{"formula": "CrMo2Ir6Zn3", "sg": "Cmmm", "xc": "DFT-HSE06", "volume [Å³ per atom]": 13.9}
{"formula": "wolframite-type scandium niobate", "sg": "P2/c, monoclinic", "case": "+2% uniaxial strain along [001]", "xc": "MACE-MPA-0+D3(BJ) (machine-learned potential)", "energy relative to the unstrained cell [meV/atom]": 2.947, "uniaxial stress, positive in tension [GPa]": 4.023}
{"formula": "Au-Ag-Pd-In compound Au2AgPdIn2", "sg": "C2, monoclinic", "xc": "DFT-HSE06", "remark": "doubtful: the cells may differ in a second way, such as a distortion that only some of them made, so their differences needn't come from the stated change", "lowest optical phonon at the zone centre (negative if imaginary) [cm⁻¹]": 44.32}
{"formula": "Ti3VC2 (titanium vanadium carbide)", "sg": "R-3m, rhombohedral", "xc": "MACE-MPA-0 (machine-learned potential)", "shear modulus (Hill average) [GPa]": 60.75, "Young's modulus (Hill average) [GPa]": 159.7, "elastic constant C11 [GPa]": 303.5, "elastic constant C12 [GPa]": 97.10, "elastic constant C13 [GPa]": 81.70, "elastic constant C33 [GPa]": 195.2}
{"formula": "Ti-Ru-Rh-Al compound Ti2Ru3RhAl2", "sg": "I-4m2, tetragonal", "xc": "DFT-PBEsol", "elastic constant C33 [GPa]": 381.6, "elastic constant C44 [GPa]": 101.9, "Poisson's ratio (Hill average)": 0.292, "longitudinal speed of sound in a polycrystal [km/s]": 6.644, "transverse speed of sound in a polycrystal [km/s]": 3.598, "elastic Debye temperature [K]": 500.3}
{"formula": "Fr2SeS2", "sg": "Cmc2_1, orthorhombic", "xc": "DFT-PBEsol", "remark": "doubtful", "mean electronic relative permittivity": 4.888, "long-wavelength refractive index (mean over directions)": 2.211}
{"formula": "cubic mercuric telluride", "sg": "F-43m, cubic", "case": "+2% uniaxial strain along [111], other dimensions held", "xc": "DFT-PBEsol", "remark": "without LO-TO splitting", "highest zone-center phonon frequency [cm⁻¹]": 105, "observed": "HgTe (zinc blende, F-43m): highest zone-centre phonon = 116 cm⁻¹ (film, 1.5 K, resonant Raman scattering)"}
{"formula": "Au2SiTe3", "sg": "Cmc2_1, orthorhombic", "xc": "rVV10", "volume [Å³ per atom]": 30.8}
{"formula": "Ac4SeS3Cl4", "sg": "P-43m, cubic", "xc": "LAK", "remark": "doubtful: it includes the strain energy of another functional's geometry", "formation energy [eV per atom]": -2.72}
{"formula": "V3CuN (vanadium copper nitride)", "sg": "Pm-3m, cubic", "xc": "DFT-r2SCAN", "remark": "without LO-TO splitting", "highest zone-center phonon frequency [cm⁻¹]": 762}
{"formula": "B2Al4P3As3", "sg": "P3m1, trigonal", "xc": "PET-OMAD-S (machine-learned potential)", "lowest optical phonon at the zone centre (negative if imaginary) [cm⁻¹]": 43.86}
{"formula": "ordered Ga0.8Al0.2N", "sg": "I-4m2, tetragonal", "case": "at 4 GPa", "xc": "DFT-PBEsol", "remark": "without LO-TO splitting", "highest zone-center phonon frequency [cm⁻¹]": 778}
{"formula": "Ta-Pd-Rh-Al compound Ta2PdRh3Al2", "sg": "I4mm, tetragonal", "xc": "SCAN+rVV10", "computed band gap [eV]": 0.00}
{"formula": "B2PAs", "sg": "Pmc2_1, orthorhombic", "case": "+2.4% biaxial strain in the (001) plane, other dimensions held", "xc": "rSCAN", "energy relative to the unstrained cell [meV/atom]": 18.72, "mean in-plane stress, positive in tension [GPa]": 9.506}
{"formula": "Pb3SSe2", "sg": "I4/mmm", "xc": "DFT-PBEsol", "volume [Å³ per atom]": 27.5}
{"formula": "LaHBr2", "sg": "R3m, rhombohedral", "xc": "r²SCAN+D3(BJ)", "lowest optical phonon at the zone centre (negative if imaginary) [cm⁻¹]": 95.47}
{"formula": "Ag-In-Sn compound AgInSn", "sg": "R-3m, rhombohedral", "case": "on the lattice of AgAuSn", "xc": "DFT-r2SCAN", "computed band gap [eV]": 0.00}
{"formula": "K4SiGeP4", "sg": "I222", "case": "-1% uniaxial strain along [001]", "xc": "DFT-r2SCAN", "remark": "without LO-TO splitting", "highest zone-center phonon frequency [cm⁻¹]": 448}
{"formula": "Zr-Hf-W compound ZrHf2W", "sg": "P4/mmm, tetragonal", "case": "on the lattice of ZrTi2W", "xc": "DFT-r2SCAN", "density of states within about 0.2 eV of the Fermi level [states/eV per atom]": 1.227, "mean Fermi velocity [10⁵ m/s]": 4.436, "Drude plasma energy (mean over directions) [eV]": 6.618, "Drude plasma energy (in the basal plane) [eV]": 7.193, "Drude plasma energy (along c) [eV]": 5.282, "resistivity times mean free path, ρλ (mean over directions) [10⁻¹⁶ Ω m²]": 5.723}
{"formula": "CsRb4I2Cl3", "sg": "Immm", "xc": "HSE12s", "mean electron effective mass [electron masses]": 0.40}
{"formula": "Pb5S2SeTe2", "sg": "C2/m, monoclinic", "xc": "MACE-MPA-0 (machine-learned potential)", "remark": "without LO-TO splitting", "highest zone-center phonon frequency [cm⁻¹]": 181}
{"formula": "wakefieldite (yttrium orthovanadate)", "case": "-3% biaxial strain in the (001) plane", "xc": "TM", "energy relative to the unstrained cell [meV/atom]": 21.69, "mean in-plane stress, positive in tension [GPa]": -8.700}
{"formula": "OsHBr6", "sg": "C2/m, monoclinic", "case": "at 4 GPa", "xc": "r²SCAN+D3(BJ)", "computed band gap [eV]": 0.41}
{"formula": "BeZn5SSe5", "sg": "Pm, monoclinic", "case": "at 0.5 GPa", "xc": "DFT-PBEsol", "volume [Å³ per atom]": 20.7}
{"formula": "MgAuZn2Se4 (magnesium gold zinc selenide)", "sg": "I-42m, tetragonal", "case": "+1.2% biaxial strain in the (001) plane", "xc": "PET-OMAD-S (machine-learned potential)", "energy relative to the unstrained cell [meV/atom]": 0.799, "mean in-plane stress, positive in tension [GPa]": 0.448}
{"formula": "Hf3TaCN3", "sg": "Pmm2, orthorhombic", "xc": "DFT-HSE06", "remark": "doubtful: it includes the strain energy of another functional's geometry", "formation energy [eV per atom]": -1.47}
{"formula": "Ca2InSbO6", "sg": "C2/m", "case": "+1.6% biaxial strain in the (100) plane", "xc": "optPBE-vdW", "computed smallest direct gap [eV]": 2.026, "observed": "unstrained Ca2InSbO6 (P21/c): band gap = 4.5 eV (powder, diffuse reflectance)"}
{"formula": "SrRh2B2N", "sg": "I4/mmm, tetragonal", "xc": "DFT-PBEsol", "density of states within about 0.2 eV of the Fermi level [states/eV per atom]": 0.261, "shear modulus (Hill average) [GPa]": 75.78, "Young's modulus (Hill average) [GPa]": 200.8, "elastic constant C11 [GPa]": 247.6, "elastic constant C12 [GPa]": 184.4, "elastic constant C13 [GPa]": 130.6}
{"formula": "SrCaNI", "sg": "P-3m1", "xc": "r²SCAN+SOC", "formation energy [eV per atom]": -1.38}
{"formula": "SrCaGa2", "sg": "Amm2", "xc": "WC", "density of states within about 0.2 eV of the Fermi level [states/eV per atom]": 0.539, "mean Fermi velocity [10⁵ m/s]": 4.612}
{"formula": "CaPbCl4", "sg": "P4/mmm", "xc": "DFT-PBEsol", "elastic constant C13 [GPa]": 23.82, "elastic constant C33 [GPa]": 85.07, "elastic constant C44 [GPa]": 6.35, "Poisson's ratio (Hill average)": 0.363, "longitudinal speed of sound in a polycrystal [km/s]": 3.816, "transverse speed of sound in a polycrystal [km/s]": 1.769}
{"formula": "Pd-Ag-Au-Sn compound Pd3AgAuSn", "sg": "Pm, monoclinic", "xc": "DFT-HSE06", "volume [Å³ per atom]": 16.6}